First-principles data

Task: estimate the DFT-PBEsol result for TiSiC2 (R3m) (-0.8% uniaxial strain along [0001]) (remark: without LO-TO splitting).
Answer: ω_max(Γ) 761 cm⁻¹

Task: estimate the DFT-PBE result for RbSn2AsBr2 (P-6m2) (remark: without LO-TO splitting).
Answer: ω_max(Γ) 153 cm⁻¹

Task: estimate the DFT-PBEsol result for zinc-blende ZnS (F-43m) (-1% uniaxial strain along [111]) (remark: without LO-TO splitting).
Answer: ω_max(Γ) 284 cm⁻¹
As measured, unstrained ZnS (F-43m) has a highest zone-centre phonon of 278 cm⁻¹ (at 16 K, by Raman scattering).

Task: estimate the PET-OMat-S (machine-learned potential) result for ordered In0.5Ga0.5As (P3m1) (-1.5% biaxial strain in the (0001) plane) (remark: without LO-TO splitting).
Answer: ω_max(Γ) 236 cm⁻¹

Task: estimate the DFT (r2SCAN) result for ordered BaZr0.5Ti0.5O3 (Fm-3m) (+1% biaxial strain in the (001) plane) (remark: without LO-TO splitting).
Answer: ω_max(Γ) 766 cm⁻¹

Task: estimate the SevenNet-0 (machine-learned potential) result for alpha-tantalum hemicarbide (P-3m1) (+2% biaxial strain in the (0001) plane) (remark: without LO-TO splitting).
Answer: ω_max(Γ) 553 cm⁻¹

Task: estimate the DFT-PBE result for ordered Sn0.125Si0.875 (Pm) (-0.75% biaxial strain in the (100) plane) (remark: without LO-TO splitting).
Answer: ω_max(Γ) 493 cm⁻¹

Task: estimate the DFT (r2SCAN) result for TaW2 (Fmmm) (+0.75% biaxial strain in the (001) plane) (remark: without LO-TO splitting).
Answer: ω_max(Γ) 194 cm⁻¹

Q: What does DFT-PBEsol give for CSiO4 (Cmmm) (remark: without LO-TO splitting)?
A: The ω_max(Γ) is 990 cm⁻¹.

Task: estimate the DFT-PBEsol result for zinc-blende indium phosphide (F-43m) (+2% biaxial strain in the (001) plane, other dimensions held) (remark: without LO-TO splitting).
Answer: ω_max(Γ) 284 cm⁻¹
In the lab, unstrained InP (zinc blende, F-43m) shows a highest zone-centre phonon of 305 cm⁻¹ (single crystal, 300 K, Raman scattering).

Task: estimate the DFT-PBEsol result for A15 Mo3Os (-2.4% biaxial strain in the (001) plane) (remark: without LO-TO splitting).
Answer: ω_max(Γ) 322 cm⁻¹

Task: estimate the SCAN result for wurtzite boron phosphide (-0.5% biaxial strain in the (0001) plane) (remark: without LO-TO splitting).
Answer: ω_max(Γ) 834 cm⁻¹
Experimentally, unstrained BP (zinc blende, F-43m) has a highest zone-centre phonon of 794 cm⁻¹ (300 K, Raman scattering).

Q: What does DFT-PBEsol give for HgPbSTe (R3m) (remark: without LO-TO splitting)?
A: The ω_max(Γ) is 171 cm⁻¹.

Q: What does DFT-PBEsol give for cotunnite-type TiO2 (Pnma) (remark: without LO-TO splitting)?
A: The ω_max(Γ) is 691 cm⁻¹.
When TiO2 (rutile, P42/mnm) is measured, the highest zone-centre phonon is 826 cm⁻¹ (B2g, highest Raman-active mode).

Q: What does DFT-PBEsol give for rock-salt LiCl (Fm-3m) (remark: without LO-TO splitting)?
A: The ω_max(Γ) is 209 cm⁻¹.
In experiments on LiCl (Fm-3m), the highest zone-centre phonon is 201 cm⁻¹ (film, far-infrared transmission).

Q: What does MACE-MPA-0 (machine-learned potential) give for ZrTaCSi (R3m) (remark: without LO-TO splitting)?
A: The ω_max(Γ) is 437 cm⁻¹.

Q: What does GFN1-xTB (tight binding) give for InGaAlP3 (P3m1) (remark: without LO-TO splitting)?
A: The ω_max(Γ) is 388 cm⁻¹.

Q: What does MACE-MPA-0+D3(BJ) (machine-learned potential) give for cubic lanthanum aluminate (Pm-3m) (+1.5% biaxial strain in the (001) plane) (remark: without LO-TO splitting)?
A: The ω_max(Γ) is 681 cm⁻¹.

Q: What does MACE-MPA-0 (machine-learned potential) give for lanthanum tristannide (Pm-3m) (on the lattice of LaPb3) (remark: without LO-TO splitting)?
A: The ω_max(Γ) is 98 cm⁻¹.

Task: estimate the DFT-PBE result for barium hexaboride (Pm-3m) (-3.6% biaxial strain in the (110) plane) (remark: without LO-TO splitting).
Answer: ω_max(Γ) 1210 cm⁻¹

Task: estimate the DFT-PBEsol result for ordered InP0.5As0.5 (P-4m2) (remark: without LO-TO splitting).
Answer: ω_max(Γ) 295 cm⁻¹

Q: What does revPBE give for B2 cobalt aluminide (Pm-3m) (at 10 GPa) (remark: without LO-TO splitting)?
A: The ω_max(Γ) is 350 cm⁻¹.

Task: estimate the PET-OMat-S (machine-learned potential) result for PtCu3Sn4 (P2/m) (remark: without LO-TO splitting).
Answer: ω_max(Γ) 235 cm⁻¹

Task: estimate the DFT-PBE result for AuSnTeSe (R3m) (remark: without LO-TO splitting).
Answer: ω_max(Γ) 133 cm⁻¹

Task: estimate the MACE-MPA-0 (machine-learned potential) result for ordered Ga0.25Al0.75Se (I-42m) (remark: without LO-TO splitting).
Answer: ω_max(Γ) 343 cm⁻¹

Task: estimate the DFT (LDA) result for Y2BiO2 (I4/mmm) (+0.75% biaxial strain in the (001) plane) (remark: without LO-TO splitting).
Answer: ω_max(Γ) 550 cm⁻¹

Q: What does MACE-MPA-0 (machine-learned potential) give for TaAlN2 (P-6) (remark: without LO-TO splitting)?
A: The ω_max(Γ) is 603 cm⁻¹.

Task: estimate the DFT-PBE result for hexagonal zinc selenide (remark: without LO-TO splitting).
Answer: ω_max(Γ) 202 cm⁻¹
As measured, ZnSe (zinc blende, F-43m) has a highest zone-centre phonon of 205 cm⁻¹ (powder, 300 K, Raman scattering).

Task: estimate the DFT-PBEsol result for hexagonal zinc telluride (P6_3mc) (remark: without LO-TO splitting).
Answer: ω_max(Γ) 187 cm⁻¹
In experiments on ZnTe (zinc blende, F-43m), the highest zone-centre phonon is 177 cm⁻¹ (single crystal, 300 K, off-resonance Raman).

Task: estimate the DFT-PBE result for cubic cesium lead fluoride (Pm-3m) (-1.5% biaxial strain in the (001) plane) (remark: doubtful; without LO-TO splitting).
Answer: ω_max(Γ) 192 cm⁻¹

Task: estimate the DFT-PBEsol result for Sc5InN6 (C2/m) (remark: without LO-TO splitting).
Answer: ω_max(Γ) 620 cm⁻¹

Task: estimate the DFT-PBE result for MnFe2 (P-3m1) (-3% biaxial strain in the (0001) plane) (remark: without LO-TO splitting).
Answer: ω_max(Γ) 244 cm⁻¹